Calculated properties

DFT (LDA) run on WNbCN(11-20) slab (#156), 8.7 Å film finished: vacuum work function = 4.6 eV
DFT (LDA) run on Ru (Fm-3m), (001) surface, 3.7 Å film (remark: doubtful) finished: D(E) averaged from about 0.2 eV below to about 0.2 eV above E_F = 1.850 states/eV per atom
DFT-PBEsol run on InY2(11-20) slab (#194), 5.3 Å film finished: vacuum work function = 3.3 eV
vdW-DF-C09 run on zinc-blende CdTe (F-43m), (110) surface, 11.7 Å film finished: conduction band minimum below the vacuum level = 3.8 eV [observed: CdTe (F-43m): electron affinity 4.28 eV]
SevenNet-l3i5 (machine-learned potential) run on SnPb4Ge (#123) finished: atomic volume = 33 Å³ per atom
DFT-PBEsol run on AgCoO2 (silver cobaltite) (#166), (11-20)-oriented surface, 5.7 Å film finished: conduction band minimum below the vacuum level = 4.4 eV
DFT (r2SCAN) run on Sn (elemental tin) (#225), (111)-oriented surface, 5.6 Å film finished: D(E) averaged from about 0.2 eV below to about 0.2 eV above E_F = 0.348 states/eV per atom
rev-vdW-DF2 run on rock-salt zirconium(III) nitride(110) slab (#225), 8.1 Å film finished: D(E) averaged from about 0.2 eV below to about 0.2 eV above E_F = 0.550 states/eV per atom
DFT-PBEsol run on Pb2BaAs2O8 (#1) finished: mixing enthalpy with respect to C2 Pb3As2O8 and C2 Ba3As2O8 = 2.322 meV atom⁻¹
DFT-PBE run on simple cubic germanium(111) slab (#221), 7.7 Å film finished: D(E) averaged from about 0.2 eV below to about 0.2 eV above E_F = 0.488 states/eV per atom
optB88-vdW run on ScYLa2O6(010) slab (#8), 3.7 Å film (remark: doubtful: it includes the strain energy of another functional's geometry) finished: surface energy γ = 1.0 J/m²
DFT (r2SCAN) run on Al5PAs3Sb(11-20) slab (#160), 4.0 Å film finished: ionization potential = 5.9 eV
r2SCAN+D3(BJ) run on beta-gallium monotelluride, 2D sheet, 4 layers finished: ionization potential = 4.8 eV [observed: GaTe (C2/m): ionisation energy 4.95 eV]
DFT (LDA) run on PdSb2 (palladium diantimonide) (#15), (001)-oriented surface, 6.0 Å film finished: theoretical energy band gap = 0.0 eV [observed: bulk PdSb2 (Pa-3): band gap 0 eV (a metal, no gap)]
DFT (r2SCAN) run on PtSnZr2S8 (#12) (remark: doubtful: the cell and its end members may not have kept one structure) finished: mixing enthalpy with respect to Imma ZrSnS4 and Imma ZrPtS4 = -6.774 meV atom⁻¹
DFT (LDA) run on alpha-quartz SiO2 (P3121), (0001) surface, 9.1 Å film finished: ionization potential = 8.6 eV [observed: SiO2 (amorphous): ionisation energy 9.4 eV]
hybrid DFT (HSE06) run on ZrTe2O8 (#164) finished: theoretical energy band gap = 4.4 eV
DFT (r2SCAN) run on Zn2CdS2Se (#119) finished: theoretical largest energy gap near the Fermi level = 1.813 eV, theoretical gap between the highest occupied and lowest unoccupied levels = 1.813 eV
DFT-PBE run on FeLaBi2O6 (#146) (remark: doubtful) finished: harmonic average of the effective mass of holes over crystal directions = 2.140 m₀
WC run on NbTiO4(010) slab (#65), 3.4 Å film (remark: doubtful: it includes the strain energy of another functional's geometry) finished: surface energy γ = 1.2 J/m²
vdW-DF2 run on Mn2SSe(11-20) slab (#156), 8.0 Å film (remark: not the ground state; doubtful) finished: D(E) averaged from about 0.2 eV below to about 0.2 eV above E_F = 0.427 states/eV per atom, spin polarisation in the vicinity of the Fermi level = -22.63 %
DFT-PBEsol run on NbTa2N3(010) slab (#38), 8.8 Å film finished: D(E) averaged from about 0.2 eV below to about 0.2 eV above E_F = 0.507 states/eV per atom
DFT (r2SCAN) run on SnSi3(11-20) slab (#160), 6.1 Å film, hydrogen-capped finished: conduction band minimum below the vacuum level = 3.3 eV
PBE+D3(BJ) run on GaIn3Se4 (#8), 2D sheet, 1 layer (remark: doubtful) finished: ionization potential = 6.0 eV